Computed values

Task: estimate the GGA-PBEsol result for a (110)-oriented surface of Co2CdSi [P4/mmm] (3.9 Å slab).
Answer: theoretical Eg 0.00 eV

Task: estimate the RPBE result for a neutral missing oxygen atom (next to 2 Hf and 1 Ti) in Hf2ZrTiO8 [Pm] (relative to the pure elements, supercell of 24 atoms) (remark: doubtful: it includes the strain energy of another functional's geometry).
Answer: E_f 4.77 eV

Task: estimate the GGA-PBEsol result for a (100)-oriented surface of Pb3CdTe4 [C2/m] (21.9 Å slab).
Answer: ⟨dNN⟩ 3.045 angstrom, z_max − z_min of the slab's atomic positions 20.97 angstrom and shortest nearest-neighbor distance 2.942 angstrom

Q: What does GGA-PBEsol give for a (11-20)-oriented surface of germanium(II) sulfide [R3m] (22.6 Å slab)?
A: The ionization potential (IP) is 4.67 eV.
In the lab, GeS (orthorhombic (GeS-type, Pnma)) shows an ionisation energy of 5.7 eV (photoemission).